First-principles data

r2SCAN+U ΔSCF, scaled to measurement predicts that ordered Na0.5Li0.5GdMgSiO4F2 (I41/acd, no. 142) has an estimated position of the lowest-energy 4f–5d absorption of trivalent cerium of 2.91 eV. r2SCAN+U ΔSCF, scaled to measurement gives CaAl2O4 (P63, no. 173) (site: Ca1) an estimated position of the lowest-energy 4f–5d absorption of trivalent cerium of 4.16 eV. r2SCAN+U ΔSCF, scaled to measurement gives LiYH4 (P2/c) an estimated position of the lowest-energy 4f–5d absorption of trivalent cerium of 1.78 eV. r2SCAN+U ΔSCF, scaled to measurement predicts that Sr2LaAlO5 (Fmmm, no. 69) has an estimated position of the lowest-energy 4f–5d absorption of trivalent cerium of 2.70 eV. PBEsol ΔSCF, scaled to measurement predicts that YOI (P4/nmm, no. 129) has an estimated position of the lowest-energy 4f–5d absorption of trivalent cerium of 3.22 eV. PBEsol ΔSCF, scaled to measurement predicts that LiCaMgSiN3 (C2/m, no. 12) has an estimated position of the lowest-energy 4f–5d absorption of trivalent cerium of 2.40 eV. r2SCAN+U ΔSCF, scaled to measurement gives Lu2BeO4 (Pnma, no. 62) an estimated position of the lowest-energy 4f–5d absorption of trivalent cerium of 3.06 eV. r2SCAN+U ΔSCF, scaled to measurement predicts that KBa2O(PO4) (I4/mcm, no. 140) has an estimated position of the lowest-energy 4f–5d absorption of trivalent cerium of 2.85 eV. PBEsol ΔSCF, scaled to measurement predicts that Sr3Al2N4 (Pnna, no. 52) has an estimated position of the lowest-energy 4f–5d absorption of trivalent cerium of 2.46 eV. PBEsol ΔSCF, scaled to measurement predicts that CaLaAlGeN4 (P21, no. 4) has an estimated position of the lowest-energy 4f–5d absorption of trivalent cerium of 2.41 eV. PBEsol ΔSCF, scaled to measurement predicts that ordered Ba0.25Ca0.75Mg2N2 (P-3m1, no. 164) has an estimated position of the lowest-energy 4f–5d absorption of trivalent cerium of 1.89 eV. PBEsol ΔSCF, scaled to measurement predicts that K3GdI6 (C2, no. 5) has an estimated position of the lowest-energy 4f–5d absorption of trivalent cerium of 3.37 eV. r2SCAN+U ΔSCF, scaled to measurement gives orthorhombic BaCO3 (Pnma, no. 62) an estimated position of the lowest-energy 4f–5d absorption of trivalent cerium of 3.68 eV. PBEsol ΔSCF, scaled to measurement predicts that Ba3CaBe4(CN2)2N4 (P4/nbm) (site: Ba2) has an estimated position of the lowest-energy 4f–5d absorption of trivalent cerium of 2.72 eV. r2SCAN+U ΔSCF, scaled to measurement predicts that La3AlO6 (Cmc21, no. 36) has an estimated position of the lowest-energy 4f–5d absorption of trivalent cerium of 3.05 eV. r2SCAN+U ΔSCF, scaled to measurement gives LaAlBr6 (P4122) an estimated position of the lowest-energy 4f–5d absorption of trivalent cerium of 3.49 eV. PBEsol ΔSCF, scaled to measurement gives NaBa3CaB3N6 (R-3m) an estimated position of the lowest-energy 4f–5d absorption of trivalent cerium of 2.31 eV. PBEsol ΔSCF, scaled to measurement gives LaYB2O6 (P-1, no. 2) (site: Y) an estimated position of the lowest-energy 4f–5d absorption of trivalent cerium of 3.41 eV. PBEsol ΔSCF, scaled to measurement gives CsBaCaH3S (P4/nmm, no. 129) an estimated position of the lowest-energy 4f–5d absorption of trivalent cerium of 2.04 eV. r2SCAN+U ΔSCF, scaled to measurement predicts that LiCa2Mg2AlN4 (P21/c, no. 14) has an estimated position of the lowest-energy 4f–5d absorption of trivalent cerium of 1.83 eV. r2SCAN+U ΔSCF, scaled to measurement gives SrLu2O4 (Pnma, no. 62) (site: Sr) an estimated position of the lowest-energy 4f–5d absorption of trivalent cerium of 2.98 eV. r2SCAN+U ΔSCF, scaled to measurement gives LaC6N9 (Cmcm, no. 63) an estimated position of the lowest-energy 4f–5d absorption of trivalent cerium of 3.68 eV. r2SCAN+U ΔSCF, scaled to measurement gives Sr3La(BO3)3 (R-3, no. 148) an estimated position of the lowest-energy 4f–5d absorption of trivalent cerium of 2.67 eV. r2SCAN+U ΔSCF, scaled to measurement gives La3Si6N11 (P4bm, no. 100) an estimated position of the lowest-energy 4f–5d absorption of trivalent cerium of 2.75 eV. r2SCAN+U ΔSCF, scaled to measurement gives LiCaAlN2 (P21/c, no. 14) an estimated position of the lowest-energy 4f–5d absorption of trivalent cerium of 1.84 eV. r2SCAN+U ΔSCF, scaled to measurement predicts that Ba2Sr2Ca2H7Cl4F (Pmm2, no. 25) has an estimated position of the lowest-energy 4f–5d absorption of trivalent cerium of 1.92 eV. r2SCAN+U ΔSCF, scaled to measurement predicts that YAlB2O6 (C2/c, no. 15) has an estimated position of the lowest-energy 4f–5d absorption of trivalent cerium of 3.83 eV. r2SCAN+U ΔSCF, scaled to measurement predicts that Li8Sr3Ca3CuP3N12 (P21) has an estimated position of the lowest-energy 4f–5d absorption of trivalent cerium of 1.71 eV. r2SCAN+U ΔSCF, scaled to measurement predicts that BaSrCaH2S2 (I4mm, no. 107) (remark: in a strongly distorted host) has an estimated position of the lowest-energy 4f–5d absorption of trivalent cerium of 2.34 eV. PBEsol ΔSCF, scaled to measurement predicts that LiSrAlN2 (P21/c, no. 14) has an estimated position of the lowest-energy 4f–5d absorption of trivalent cerium of 2.07 eV. r2SCAN+U ΔSCF, scaled to measurement predicts that SrLuMgGa2Se6F (P312) has an estimated position of the lowest-energy 4f–5d absorption of trivalent cerium of 2.46 eV. r2SCAN+U ΔSCF, scaled to measurement predicts that LaYI3Br3 (R3) has an estimated position of the lowest-energy 4f–5d absorption of trivalent cerium of 3.31 eV.